compound; symmetry; case; functional; result; lab value
orthorhombic BiSbS2I2; #26; -; HSE06@PBE; calculated band gap 2.25 eV; -
1T-TiS2; -; Sc_Ti defect, +3% equibiaxial strain parallel to (0001), Sc doping level 25%; PBE+D3(BJ); "lattice constant a 3.458 Å; lattice constant c 5.436 Å; mean distance from the doped site to its 6 nearest neighbours 2.515 Å; change in volume per atom -0.222 %"; -
rhombohedral Ga2TeSe; #160; 2D slab, layer count 3; HSE06@PBE; calculated band gap 1.14 eV; GaTe0.5Se0.5 (alloy, monoclinic, C2/m): band gap 1.8 eV (nanostructure, photoluminescence)
orthorhombic Si4C3Ge; #38; neutral Ge_i defect, 48-atom supercell; r2SCAN+rVV10; density of states within about 0.4 eV of the Fermi level 0.073 states/eV per atom; -
hexagonal Ta5NbN6; #189; (10-10) surface plane, t_film = 13.5 Å; DFT-PBEsol; surface energy 3.54 J/m²; -
hexagonal MoSiC2; #186; -; DFT-PBE; formation energy 0.29 eV per atom; -
orthorhombic HfWO4; #65; -; DFT-PBEsol; "density of states within about 0.2 eV of the Fermi level 0.701 states/eV per atom; shear modulus (Hill average) 80.60 GPa; Young's modulus (Hill average) 218.6 GPa; Poisson's ratio (Hill average) 0.356; longitudinal speed of sound in a polycrystal 6.017 km/s; transverse speed of sound in a polycrystal 2.843 km/s"; -
monoclinic MoP2; #12; (100) surface plane, t_film = 7.4 Å; DFT-PBE; work function 4.63 eV; -
trigonal In4Se3S; #156; neutral V_In defect (site 2 of 4), 32-atom simulation cell, with respect to the elemental phases; MACE-MPA-0+D3(BJ) (machine-learned potential); formation energy 2.11 eV; -
monoclinic SnGe2O6; #5; -; DFT-PBE; mean electron effective mass 0.42 electron masses; -
trigonal CSi3; #156; As_C defect (site 1 of 2), on 1 of 8 sublattice sites; DFT-r2SCAN; "lattice constant a 3.498 Å; lattice constant c 11.70 Å; mean distance from the doped site to its 4 nearest neighbours 2.383 Å; change in volume per atom 5.255 %"; -
TeO2; -; thin (001)-oriented layer, around 9 Å in thickness; HSE06@PBE; calculated band gap 3.68 eV; -